Compound	Symmetry	System	Method	Remark	Highest phonon wavenumber at q = 0 (without LO–TO splitting) [cm⁻¹]	observed
TiSnPtSe6	P3m1	+3.6% biaxial strain in the (0001) plane, other dimensions held	rVV10	without LO-TO splitting	225	-
InGa₃Sb₄	R3m, No. 160	-	DFT (LDA)	without LO-TO splitting	222	-
Ag₂CdI₄	I4̄2m, No. 121	+2.4% biaxial strain parallel to (100)	GFN1-xTB (tight binding)	without LO-TO splitting	154	-
RbReCl₆	R3̄, No. 148	same cell size and shape as CsReCl₆	PET-OMat-S (machine-learned potential)	without LO-TO splitting	360	-
WO₃	P4/nmm, No. 129	under +3% shear between [001] and [110]	vdW-DF3-opt1	without LO-TO splitting	1038	-
AgH₄MoNO₄	I4̄, No. 82	-	HSE06+D3	without LO-TO splitting	3331	-
LiTaIrAl	F4̄3m, No. 216	-	r²SCAN+D3(BJ)	without LO-TO splitting	465	-
In₃GaAl₂N₆	P3m1, No. 156	-1.2% biaxial strain parallel to (0001)	hybrid DFT (HSE06)	without LO-TO splitting	824	-
Mg₂ScCu₃	P4/mmm, No. 123	-	HSE12	without LO-TO splitting	263	-
TiSnTaSe₆	P3m1, No. 156	-2% biaxial strain parallel to (101̄0)	r²SCAN+D3(BJ)	without LO-TO splitting	307	-
Ta₂VN₃	P6̄2c, No. 190	-	PET-OMat-S (machine-learned potential)	without LO-TO splitting	725	-
LaAlTe₂	Pm, No. 6	-3.6% axial strain in the [001] direction	DFT (LDA)	without LO-TO splitting	298	-
ZnInAlS₄	I4̄, No. 82	-	PET-OMAD-S (machine-learned potential)	without LO-TO splitting	434	-
MgPb₅SSe₅	P2/m, No. 10	(001) in-plane biaxial strain of +4.5%, no out-of-plane cell relaxation	hybrid DFT (HSE06)	without LO-TO splitting	218	-
La₂Ba₂S₃OCl₂	Pm, No. 6	-	DFT (r2SCAN)	without LO-TO splitting	383	-
FePt₂Rh	I4̄m2, No. 119	P = 4 GPa	SevenNet-l3i5 (machine-learned potential)	without LO-TO splitting	165	-
BaAg₂GeSSe₃	P1, No. 1	-2% axial strain in the [100] direction	DFT (PBEsol)	without LO-TO splitting	368	-
alpha′-Ag₃In	Pm3̄m, No. 221	+1% axial strain in the [111] direction	hybrid DFT (HSE06)	doubtful: the k-mesh, or the interpolation on it, may be too coarse; without LO-TO splitting	143	-
Cd5SSe3Te	Imm2	-	DFT (PBEsol)	without LO-TO splitting	251	-
PbSnSSe	P2/m	-1% uniaxial strain along [100]	GAM	without LO-TO splitting	185	-
Al₂NP	P3m1, No. 156	P = 5 GPa	DFT (r2SCAN)	without LO-TO splitting	691	-
TiTa₃Si₂	Fmm2, No. 42	+1.5% biaxial strain parallel to (001)	PET-OMat-S (machine-learned potential)	without LO-TO splitting	395	-
FeCo2Pb	Fm-3m	-	DFT (PBEsol)	without LO-TO splitting	203	-
Mg₂Zn₂S₃Te	Amm2, No. 38	-	MACE-MPA-0 (machine-learned potential)	without LO-TO splitting	349	-
Zr4TiZn	P4/mmm	-	DFT (PBEsol)	without LO-TO splitting	226	-
LiHfIrGe	F4̄3m, No. 216	under +3% shear between [001] and [110]	DFT (r2SCAN)	without LO-TO splitting	412	-
Al₄AsS₃	I4/mmm, No. 139	+2.4% axial strain in the [001] direction	DFT (PBEsol)	without LO-TO splitting	303	-
Ir₄Tl₄AlB	C2/m, No. 12	-	DFT (r2SCAN)	without LO-TO splitting	649	-
KAgRbIrH₆	F4̄3m, No. 216	-	DFT (LDA)	without LO-TO splitting	2300	-
RuCu₃	Cmmm, No. 65	-	PET-MAD-S 1.6 (machine-learned potential)	without LO-TO splitting	258	-
Cs₂K₂BeSb₂	R3̄m, No. 166	-	DFT (r2SCAN)	without LO-TO splitting	719	-
rock-salt InP	Fm-3m	-0.5% biaxial strain in the (110) plane	DFT (PBEsol)	without LO-TO splitting	184	InP (F-43m): highest zone-centre phonon = 304 cm⁻¹ (at room temperature, by Raman scattering, on a single crystal)